DFT results

When calcite CaCO3 (space group R-3c) (+1.6% biaxial strain in the (0001) plane) is calculated with r²SCAN, the strain component in the direction normal to (0001) is -2.192 %.
We ran PBE on PbCaSn2O6 (space group P4/mmm) (pressurized to 4 GPa) and found that its lattice parameter a is 4.060 Å, its unit-cell edge length c is 8.124 Å, its crystal density is 7.199 g/cc, its average nearest-neighbor distance is 2.190 Å, its distance from tin to the closest atom in its first coordination shell is 2.011 Å and its maximum distance from Sn to its first-shell neighbors is 2.051 Å.
When CuCo2BiO4 (space group C2/m) is calculated with LDA, the calculated energy gap is 0.0 eV.
When Zn2TiSnO6 (space group R3) is calculated with MACE-MPA-0 (machine-learned potential), the cell volume per atom is 11 Å3/atom.
We ran GFN1-xTB (tight binding) on ordered Ga0.5Al0.5As (space group P-3m1) (remark: doubtful: it relaxed to a cell whose proportions differ from the given one's by over 8%) and found that its cell volume per atom is 18 Å3/atom.
When ordered Sb2Se1.5Te1.5 (space group Pmn21) is calculated with LDA (remark: doubtful: the gap is so narrow that the bands may be inverted), the harmonic mean of the directional hole effective masses is 0.688 m_0.
When Sr2RuTaO6 (space group P4/mmm) is calculated with SCAN, the magnetic moment is 0.1 μ_B/atom.
We ran r²SCAN on hexagonal tungsten mononitride (space group P-6m2) and found that its cell volume per atom is 10 Å3/atom. Measurements on WN (P-6m2) find a volume of 10.23 Å³/atom (diffraction).
When KNaTiF6 (space group F-43m) is calculated with r2SCANh, the calculated energy gap is 6.4 eV.
We ran PBE on Fe2Co2Pd3Ni (space group P2/m) (+1.6% biaxial strain in the (001) plane) and found that its magnetic moment is 1.4 μ_B/atom.
We ran PET-MAD-S 1.6 (machine-learned potential) on InScN2 (space group Pna21) (remark: without LO-TO splitting) and found that its top zone-centre optical mode is 606 cm^-1.
When In2BAlAs4 (space group P3m1) is calculated with PET-OMat-S (machine-learned potential), the isotropic shear modulus μ (Hill approximation) is 27.49 GPa, the Young's modulus (Voigt–Reuss–Hill average) is 71.66 GPa, the stiffness matrix element C11 is 88.26 GPa, the stiffness matrix element C12 is 42.91 GPa, the stiffness matrix element C13 is 38.08 GPa and the stiffness matrix element C33 is 140.8 GPa.
When In3Sb (space group Pmm2) is calculated with LDA, the cell volume per atom is 25 Å3/atom.
When ScBiMn2O6 (space group R3) is calculated with PBEsol, the maximum site-projected spin moment is 4.622 μ_B.
When ScGa2AlO6 (space group R3) is calculated with PET-OMAD-S (machine-learned potential), the cell volume per atom is 10 Å3/atom.
We ran PBEsol on LiFe6In3Sb3 (space group P-6m2) and found that its cell volume per atom is 16 Å3/atom.